Formula & Space group & Case & Functional & Remark & Result & experiment \\
\hline
SrPtO3 & R-3 & - & r2SCAN meta-GGA & - & unit-cell edge length a 5.542 Å; cell parameter along the c axis 15.88 Å; density 7.803 g cm⁻³; mean NN distance 2.098 Å; shortest interatomic distance 2.036 Å & - \\
tetragonal W2MnB2 & P4/mbm, No. 127 & - & DFT (PBEsol) & not the ground state & unit-cell edge length a 5.739 Å; cell parameter along the c axis 3.155 Å & a = 5.786, c = 3.16 Å (diffraction) \\
tetragonal Ta2Se & P4/nmm, No. 129 & - & rVV10 & - & unit-cell edge length a 3.412 Å; cell parameter along the c axis 10.19 Å & a = 3.375, c = 9.832 Å \\
trigonal TaWGe & P31m, No. 157 & Zr on the Ta site (ZrTa), on 1 of 9 sublattice sites & r2SCAN meta-GGA & - & unit-cell edge length a 7.066 Å; cell parameter along the c axis 3.342 Å; mean distance between the dopant and its 13 nearest neighbours 2.968 Å; relative change in volume per atom 0.905 % & - \\
CaPdGa11 & P-1 & - & r2SCAN meta-GGA & - & unit-cell edge length a 5.177 Å; b lattice parameter 6.622 Å; cell parameter along the c axis 7.869 Å & - \\
Ni5SiSe2 & I4/mmm & - & r2SCAN+D3(BJ) & - & unit-cell edge length a 3.530 Å; cell parameter along the c axis 17.66 Å; density 7.234 g cm⁻³; mean NN distance 2.344 Å; mean layer spacing 8.831 Å & - \\
Co2Cu5 & C2/m & - & r2SCAN meta-GGA & - & unit-cell edge length a 8.277 Å; b lattice parameter 2.495 Å; cell parameter along the c axis 7.691 Å; density 9.159 g cm⁻³; mean NN distance 2.468 Å; conventional unit-cell parameter β 96.08 degrees & - \\
orthorhombic PdNiGeSi & Pmn21, No. 31 & - & r2SCAN meta-GGA & - & unit-cell edge length a 3.372 Å; b lattice parameter 5.598 Å; cell parameter along the c axis 5.977 Å; density 7.824 g cm⁻³; mean NN distance 2.384 Å; shortest interatomic distance 2.345 Å & - \\
triclinic Fe3Al2Si3 & P-1, No. 2 & Zn on the Al site (ZnAl) (15-fold site), on 1 of 8 sublattice sites & r2SCAN meta-GGA & - & unit-cell edge length a 4.565 Å; b lattice parameter 6.255 Å; cell parameter along the c axis 7.408 Å; mean distance between the dopant and its 15 nearest neighbours 2.770 Å; relative change in volume per atom 0.084 % & - \\
monoclinic WMo2SSe5 & Cm, No. 8 & - & r2SCAN+rVV10 & - & unit-cell edge length a 17.08 Å; b lattice parameter 3.287 Å; cell parameter along the c axis 6.786 Å; density 7.285 g cm⁻³; mean NN distance 2.490 Å; conventional unit-cell parameter β 106.2 degrees & - \\
tetragonal UCo5Si3 & P4/mmm, No. 123 & Ru on the Co site (RuCo) (14-fold site), 5% Ru doping & DFT (PBEsol) & - & unit-cell edge length a 3.771 Å; cell parameter along the c axis 7.848 Å; mean distance between the dopant and its 14 nearest neighbours 2.558 Å; relative change in volume per atom -0.040 % & - \\
V3C & Cmcm & Si substituting for C, 1 in 6 & r2SCAN meta-GGA & - & unit-cell edge length a 3.026 Å; b lattice parameter 8.537 Å; cell parameter along the c axis 6.919 Å; mean distance between the dopant and its 9 nearest neighbours 2.380 Å; relative change in volume per atom 4.196 % & - \\
orthorhombic Mn6Co5Pt & Immm, No. 71 & - & r2SCAN meta-GGA & - & unit-cell edge length a 4.090 Å; b lattice parameter 5.800 Å; cell parameter along the c axis 12.25 Å; density 9.363 g cm⁻³; mean NN distance 2.462 Å; shortest interatomic distance 2.447 Å & - \\
tetragonal LaCoGa6 & P4/mmm, No. 123 & Al on the Ga site (AlGa) (next to 2 Co and 3 Ga), on 1 of 24 sublattice sites & r2SCAN meta-GGA & - & unit-cell edge length a 4.219 Å; cell parameter along the c axis 8.043 Å; mean distance between the dopant and its 5 nearest neighbours 2.539 Å; relative change in volume per atom -0.005 % & - \\
triclinic Hf2ZrSn2Se10 & P-1, No. 2 & Sb on the Se site (SbSe) (next to 1 Hf and 2 Sn), on 1 of 20 sublattice sites & r2SCAN+D3(BJ) & - & unit-cell edge length a 3.767 Å; b lattice parameter 7.215 Å; cell parameter along the c axis 15.28 Å; mean distance between the dopant and its 3 nearest neighbours 2.875 Å; relative change in volume per atom 2.224 % & - \\
orthorhombic Ga7P3As3Sb & Imm2, No. 44 & Si on the As site (SiAs) (site 2 of 3), on 1 of 6 sublattice sites & r2SCAN meta-GGA & - & unit-cell edge length a 3.972 Å; b lattice parameter 3.957 Å; cell parameter along the c axis 39.86 Å; mean distance between the dopant and its 4 nearest neighbours 2.386 Å; relative change in volume per atom -0.243 % & - \\
monoclinic Ag2CO3 & - & - & DFT (PBEsol) & - & unit-cell edge length a 3.141 Å; b lattice parameter 9.585 Å; cell parameter along the c axis 4.948 Å & a = 4.852, b = 9.549, c = 3.254 Å (295 K, synchrotron X-ray powder diffraction, on the paper's own axes) \\
potarite (PdHg) & P4/mmm & Au substituting for Pd, 25% Au & r2SCAN meta-GGA & doubtful & unit-cell edge length a 3.023 Å; cell parameter along the c axis 3.971 Å & - \\
monoclinic TiGeO4 & P2/c, No. 13 & Sb on the Ti site (SbTi), on 1 of 4 sublattice sites & DFT (PBEsol) & - & unit-cell edge length a 4.474 Å; b lattice parameter 5.432 Å; cell parameter along the c axis 4.908 Å; mean distance between the dopant and its 6 nearest neighbours 1.995 Å; relative change in volume per atom 2.441 % & - \\
tetragonal MgHfPt2Sb2 & I-42d, No. 122 & - & r2SCAN meta-GGA & - & unit-cell edge length a 6.324 Å; cell parameter along the c axis 12.69 Å; density 10.95 g cm⁻³; mean NN distance 2.721 Å; mean separation ⟨d⟩ between antimony and its 10 closest neighbors 2.997 Å & - \\
rhombohedral Li2YO6I & R-3, No. 148 & Te on the I site (TeI), on 1 of 4 sublattice sites & r2SCAN meta-GGA & - & unit-cell edge length a 5.152 Å; cell parameter along the c axis 15.17 Å; mean distance between the dopant and its 6 nearest neighbours 1.913 Å; relative change in volume per atom 0.593 % & - \\
AgNO3 & R-3c & Cd substituting for Ag, 1 in 6 & r2SCAN meta-GGA & - & unit-cell edge length a 5.034 Å; cell parameter along the c axis 17.68 Å; mean distance between the dopant and its 6 nearest neighbours 2.316 Å; relative change in volume per atom -1.008 % & - \\
tetragonal SrCoGa5 & P4/mmm, No. 123 & Al on the Ga site (AlGa) (12-fold site), on 1 of 20 sublattice sites & r2SCAN meta-GGA & - & unit-cell edge length a 4.297 Å; cell parameter along the c axis 6.981 Å; mean distance between the dopant and its 12 nearest neighbours 3.060 Å; relative change in volume per atom -0.106 % & - \\
monoclinic MgNi4Al8 & C2/m, No. 12 & - & r2SCAN meta-GGA & - & unit-cell edge length a 9.833 Å; b lattice parameter 8.445 Å; cell parameter along the c axis 5.036 Å & - \\
rhombohedral SrB2PtO6 & R-3, No. 148 & Ge on the B site (GeB), 7.14% Ge doping & r2SCAN meta-GGA & - & unit-cell edge length a 4.887 Å; cell parameter along the c axis 16.94 Å; mean distance between the dopant and its 3 nearest neighbours 1.782 Å; relative change in volume per atom 1.343 % & - \\
monoclinic ordered Ge0.875Si0.125 & Pm, No. 6 & - & DFT (PBEsol) & - & unit-cell edge length a 6.873 Å; b lattice parameter 3.980 Å; cell parameter along the c axis 13.09 Å & - \\
triclinic Rb2CuTaSe4 & P-1, No. 2 & Zn on the Cu site (ZnCu), on 1 of 4 sublattice sites & r2SCAN meta-GGA & - & unit-cell edge length a 5.747 Å; b lattice parameter 7.650 Å; cell parameter along the c axis 12.80 Å; mean distance between the dopant and its 4 nearest neighbours 2.500 Å; relative change in volume per atom 0.775 % & - \\
trigonal ordered In0.25Ga0.25Al0.5N & P3m1, No. 156 & - & r2SCAN meta-GGA & - & unit-cell edge length a 3.224 Å; cell parameter along the c axis 21.12 Å & - \\
ilmenite-type MgGeO3 & R-3 & Sn substituting for Mg, 1 in 8 & HSE06 hybrid DFT & - & unit-cell edge length a 4.994 Å; cell parameter along the c axis 14.00 Å; mean distance between the dopant and its 6 nearest neighbours 2.347 Å; relative change in volume per atom 4.213 % & - \\
monoclinic InAl5Sb6 & Cm, No. 8 & Ge on the Sb site (GeSb) (site 6 of 6), on 1 of 18 sublattice sites & r2SCAN meta-GGA & - & unit-cell edge length a 16.33 Å; b lattice parameter 4.364 Å; cell parameter along the c axis 10.48 Å; mean distance between the dopant and its 4 nearest neighbours 2.490 Å; relative change in volume per atom -1.252 % & - \\
TiNb7 & I4/mmm & Cr substituting for Nb (site 2 of 3), 1 in 28 & r2SCAN meta-GGA & - & unit-cell edge length a 4.649 Å; cell parameter along the c axis 13.10 Å; mean distance between the dopant and its 8 nearest neighbours 2.761 Å; relative change in volume per atom -1.144 % & - \\
tetragonal Ca2Ni3As4 & P4mm, No. 99 & - & r2SCAN meta-GGA & - & unit-cell edge length a 4.057 Å; cell parameter along the c axis 9.615 Å & - \\